Calculated properties

crystal; symmetry; system; experimental value; method; result
C14H14N4O4; P-1; P = 0.5 GPa; C14H14N4O4 (P-1) at ambient pressure: volume = 9.93 Å³/atom (298 K, diffraction); HSE06+D3; volume per atom 9.1 Å^3/atom
Hg4Mg3Se7; R3m; -; -; DFT-PBEsol; formation energy from the elements -0.63 eV/atom
naphthalene (C10H8); -; P = 0.5 GPa; C10H8 (P21/c) at ambient pressure: volume = 9.50 Å³/atom (80 K, diffraction); HSE06+D3(BJ); volume per atom 8.8 Å^3/atom
GaNb3N; Cmcm; ε_biax = +1.6% in the (001) plane; -; DFT-r2SCAN; "cell parameter a 3.353 Å; lattice constant b 10.73 Å; cell parameter along the c axis 8.233 Å; crystal density 8.127 g/cm3; mean nearest-neighbor separation 2.279 Å; minimum first-shell coordination distance d_min of Nb 2.124 Å"
MnCaCl5; C2/c; -; -; DFT-PBEsol; "DOS near EF (about ±0.4 eV) 0.215 states/eV per atom; DOS spin polarization near EF 99.00 %; largest local spin magnetic moment μ_spin 3.569 μ_B"
Tl2Cu2STe; Amm2; -; -; DFT (LDA); volume per atom 24.3 Å^3/atom
PbFBr; C2/m; -; -; optB88-vdW; mh* (harmonic average over directions) 1.843 mₑ
In3Co3Pd2; P-62m; -; -; MGGAC; total magnetic moment per atom 0.66 μB/atom
Ga2MgSiO6; R3; -; -; DFT-PBEsol; volume per atom 9.2 Å^3/atom
ZnCd3S2Te2; Pm; -; -; DFT-HSE06; "crystal density 5.230 g/cm3; mean nearest-neighbor separation 2.530 Å; cell parameter a 7.481 Å; lattice constant b 4.325 Å; cell parameter along the c axis 7.523 Å; β (conventional cell) 109.7 degrees"
Zn3Mg3Ni4Sr2; P6/mmm; -; -; DFT-PBEsol; bulk modulus B 67 GPa
Mn5Zr4Y; P4/mmm; -; -; DFT-PBEsol; total magnetic moment per atom 0.47 μB/atom
Pb2Si5C4Ge3; R3m; P = 1 GPa; -; DFT-PBEsol; calculated bandgap 0.00 eV
W3V2Nb3; Immm; -; -; PET-MAD-S 1.6 (machine-learned potential); formation energy from the elements -0.02 eV/atom
IrGe4; P3121; ε_biax = -1.5% in the (0001) plane; -; HISS; "DOS near EF (about ±0.4 eV) 0.153 states/eV per atom; energy difference ΔE with respect to the unstrained lattice 6.980 meV/atom; average in-plane stress (tensile positive) -4.371 GPa"
lonsdaleite (C); -; -; volume = 5.56 Å³/atom (diffraction); PET-OMAD-S (machine-learned potential); volume per atom 5.6 Å^3/atom